{"formula": "HfSn2O6", "sg": "P-31m, #162", "xc": "DFT-PBEsol", "G_H [GPa]": 100.9, "isotropic Young's modulus in the Voigt–Reuss–Hill (VRH) scheme [GPa]": 259.1, "elastic stiffness coefficient c11 [GPa]": 351.6, "elastic stiffness coefficient c12 [GPa]": 159.2, "elastic stiffness coefficient c13 [GPa]": 147.4}
{"formula": "LuNbSe4", "sg": "C2/c, #15", "case": "+1% biaxial strain in the (001) plane", "xc": "DFT-HSE06", "computed bandgap energy [eV]": 0.35}
{"formula": "ZnSc2SnO6", "sg": "R3, #146", "xc": "SevenNet-l3i5 (machine-learned potential)", "elastic stiffness coefficient c44 [GPa]": 53.09, "Hill-averaged Poisson ratio": 0.320, "speed of sound (longitudinal, polycrystalline) [km/s]": 6.613, "v_t (polycrystal) [km/s]": 3.400, "Debye temperature from elastic constants [K]": 495.1}
{"formula": "NaGdSe2", "sg": "R-3m, #166", "xc": "PET-OMat-S (machine-learned potential)", "G_H [GPa]": 21.99, "isotropic Young's modulus in the Voigt–Reuss–Hill (VRH) scheme [GPa]": 55.27, "elastic stiffness coefficient c11 [GPa]": 83.47, "elastic stiffness coefficient c12 [GPa]": 24.97, "elastic stiffness coefficient c13 [GPa]": 20.97, "elastic stiffness coefficient c33 [GPa]": 50.69}
{"formula": "NbPtCu4", "sg": "F-43m, #216", "case": "+3.6% biaxial strain in the (001) plane", "xc": "DFT-r2SCAN", "volumetric mass density [g/cm3]": 11.20, "mean nearest-neighbour (NN) spacing [Å]": 2.513, "minimum first-shell coordination distance d_min of Pt [Å]": 2.748, "maximum first-shell Pt–neighbour separation r_max [Å]": 2.969, "ε_zz (z normal to the (001) plane) [%]": -2.988}
{"formula": "CsMnSb", "sg": "P4/nmm, #129", "case": "on the lattice of RbMnSb", "xc": "DFT (LDA)", "maximum spin magnetic moment on a single atom [μ_B]": 3.524, "magnetocrystalline anisotropy energy (positive for an easy axis) [meV/atom]": 0.151, "magneto-crystalline anisotropy energy (MAE) per volume (positive values favour an easy axis) [MJ/m³]": 0.815, "orbital part of the moment on the most strongly magnetic element [μ_B]": 0.054, "expt.": "unstrained CsMnSb (P4/nmm): ordered moment = 4.31 μB (for Mn, at 10 K, by neutron diffraction)"}
{"formula": "NaInHfF6", "sg": "P312, #149", "case": "+2% biaxial strain in the (10-10) plane", "xc": "AK13", "remark": "doubtful", "conduction-band effective mass [m₀]": 2.51}
{"formula": "Ta2Se", "sg": "P4/nmm", "case": "-3% biaxial strain in the (001) plane", "xc": "rVV10", "mean atomic volume [Å^3/atom]": 19.3, "expt.": "unstrained Ta2Se (P4/nmm): volume = 18.67 Å³/atom (diffraction)"}
{"formula": "Ca3RuO6", "sg": "C2/m, #12", "xc": "MACE-MPA-0 (machine-learned potential)", "ΔE_f [eV/atom]": -2.32}
{"formula": "AgCdGaTe2Se", "sg": "Cc, #9", "case": "+3% biaxial strain in the (100) plane", "xc": "PBEsol+D3", "remark": "doubtful: the gap is so narrow that the bands may be crossed or inverted", "computed bandgap energy [eV]": 0.09}
{"formula": "Mo2CoPtAl8", "sg": "R3, #146", "case": "-3% biaxial strain in the (10-10) plane", "xc": "DFT-PBEsol", "computed bandgap energy [eV]": 0.00}
{"formula": "IrCoCu2Al6", "sg": "P-3m1, #164", "case": "P-3m1 order with 0% unlike pairs", "xc": "DFT-r2SCAN", "mean atomic volume [Å^3/atom]": 14.6}
{"formula": "Fe4Co3PdB4", "sg": "Amm2, #38", "case": "+1.8% shear strain between [100] and [010]", "xc": "DFT-PBEsol", "density of states within about 0.4 eV of the Fermi energy [states/eV per atom]": 0.899, "degree of spin polarisation around E_F [%]": -31.80, "maximum spin magnetic moment on a single atom [μ_B]": 1.876, "strain energy E_s [meV/atom]": 1.057, "τ [GPa]": 2.107}
{"formula": "Sr3NiO4", "sg": "R-3c", "xc": "rigid-ion Morse (force field)", "elastic stiffness coefficient c44 [GPa]": 33.39, "Hill-averaged Poisson ratio": 0.291, "speed of sound (longitudinal, polycrystalline) [km/s]": 4.918, "v_t (polycrystal) [km/s]": 2.670, "Debye temperature from elastic constants [K]": 351.5}
{"formula": "chalcopyrite AgInSe2", "sg": "I-42d", "xc": "DFT-r2SCAN", "median photon energy of the optical transitions [eV]": 4.173}
{"formula": "NiW3", "sg": "Fm-3m", "xc": "DFT-PBEsol", "mean atomic volume [Å^3/atom]": 14.6}
{"formula": "Al5NPAs3", "sg": "R3m, #160", "case": "at 6 GPa", "xc": "PET-MAD-S 1.6 (machine-learned potential)", "mean atomic volume [Å^3/atom]": 18.5}
{"formula": "Hf4Fe3Co", "sg": "P4/mmm, #123", "xc": "PBEsol+SOC", "magnetization M [μB per atom]": 0.08}
{"formula": "HfTaV2O6", "sg": "R3, #146", "case": "at 5 GPa", "xc": "DFT-r2SCAN", "density of states within about 0.2 eV of the Fermi energy [states/eV per atom]": 0.332, "degree of spin polarisation around E_F [%]": 98.65, "maximum spin magnetic moment on a single atom [μ_B]": 2.374}
{"formula": "PuRh3", "sg": "Pm-3m, #221", "xc": "DFT-HSE06", "remark": "doubtful: the cells may be in different spin or electronic states, so their differences needn't come from the stated change", "density of states within about 0.2 eV of the Fermi energy [states/eV per atom]": 1.656, "average electron speed at the Fermi level [10⁵ m/s]": 2.567}
{"formula": "CsTiSe2", "sg": "C2/c", "case": "-2% biaxial strain in the (100) plane", "xc": "DFT-PBEsol", "remark": "doubtful: the gap is so narrow that the bands may be inverted", "harmonic average of the effective mass of holes over crystal directions [m₀]": 2.845}
{"formula": "Y4Sb3Te", "sg": "Pmm2, #25", "xc": "PET-OMAD-S (machine-learned potential)", "B_0 [GPa]": 61}
{"formula": "B2 LaIn", "xc": "DFT-PBEsol", "density of states within about 0.2 eV of the Fermi energy [states/eV per atom]": 0.595, "average electron speed at the Fermi level [10⁵ m/s]": 3.312, "G_H [GPa]": 21.98, "isotropic Young's modulus in the Voigt–Reuss–Hill (VRH) scheme [GPa]": 58.08, "elastic stiffness coefficient c11 [GPa]": 65.25, "elastic stiffness coefficient c12 [GPa]": 48.58}
{"formula": "Cr2As", "sg": "Fm-3m, #225", "xc": "DFT-HSE06", "remark": "not the ground state", "density of states within about 0.4 eV of the Fermi energy [states/eV per atom]": 0.383, "degree of spin polarisation around E_F [%]": 89.60, "maximum spin magnetic moment on a single atom [μ_B]": 4.185, "expt.": "Cr2As (Cu2Sb type, P4/nmm): ordered moment = 1.34 μB (for Cr, site M(II))"}